DFT results

PBEsol predicts that Mn<sub>3</sub>Ni<sub>4</sub>Al (I4/mmm, no. 139) has a magnetic moment per atom of 0.5 Bohr magnetons per atom.
r²SCAN gives WCo<sub>3</sub>B<sub>4</sub> (Pm, no. 6) a G of 146 GPa and a tensile modulus of 374 GPa.
r²SCAN gives MnPtO<sub>3</sub> (R-3, no. 148) a mean atomic volume of 11 Å3/atom.
r²SCAN predicts that PbSiO3 (I-4) has a mass density of 5.32 g/cm³ and a cohesive energy (E<sub>coh</sub>) of 5.47 eV atom⁻¹. Experiment gives PbSiO3 (alamosite, P2/c) a density of 6.5 g/cm³.
r²SCAN+rVV10 gives PbThOS2 (P4/nmm) a mass density of 8.23 g/cm³, an E<sub>hull</sub> (compound itself excluded from the hull) of 50 meV atom⁻¹ and a cohesive energy (E<sub>coh</sub>) of 5.96 eV atom⁻¹.
r²SCAN+U predicts that CsCoFeF<sub>7</sub> (P4mm, no. 99) has a magnetic moment per atom of 0.0 Bohr magnetons per atom.
r²SCAN predicts that inverse spinel nickel aluminate (Imma, no. 74) has a largest atom-resolved magnetic moment of 1.63 Bohr magnetons, a volume magnetization μ<sub>0M</sub> of 0.00 T and a min(E<sub>non</sub>-FM) − E<sub>FM</sub> of -10 meV per magnetic atom.
r²SCANh gives Ba<sub>2</sub>ZrTiO<sub>6</sub> (Fm-3m, no. 225) a calculated band gap E<sub>g</sub> of 3.7 eV. In experiments on Ba2ZrTiO6 (alloy, Pm-3m), the band gap is 3.3 eV (diffuse reflectance).
an optimally tuned hybrid with spin-orbit coupling gives elpasolite Cs2NaScF6 (Fm-3m) a calculated band gap E<sub>g</sub> of 12.2 eV.
r²SCANh gives Lu3AuSiS7 (P63) a magnetic moment per atom of 0.0 Bohr magnetons per atom.
r²SCAN+rVV10 predicts that tetragonal lead tungstate has a mass density of 8.52 g/cm³, an E<sub>hull</sub> (compound itself excluded from the hull) of -74 meV atom⁻¹ and a cohesive energy (E<sub>coh</sub>) of 5.92 eV atom⁻¹. As measured, PbWO4 (I41/a) has a density of 8.3 g/cm³ (scheelite, single crystal).
r²SCAN gives NaGeB<sub>3</sub> (Pnnm, no. 58) a ΔH<sub>f</sub> of -0.1 eV atom⁻¹.
PBE gives ZrRe<sub>2</sub>Si<sub>2</sub> (I4/mmm, no. 139) a magnetic moment per atom of 0.0 Bohr magnetons per atom.
r²SCAN predicts that Mn2Rh3Sb (P-3m1) has a mass density of 9.98 g/cm³, an E<sub>hull</sub> (compound itself excluded from the hull) of 3 meV atom⁻¹, a cohesive energy (E<sub>coh</sub>) of 4.75 eV atom⁻¹ and a Fermi-level density of states of 0.23 per eV per atom.
r²SCAN+rVV10 predicts that Ba<sub>2</sub>InO<sub>3</sub>F (P4/nmm, no. 129) has a magnetic moment per atom of 0.0 Bohr magnetons per atom.
r²SCAN predicts that AgBiSBr<sub>2</sub> (Cmcm, no. 63) has a ΔH<sub>f</sub> of -0.6 eV atom⁻¹.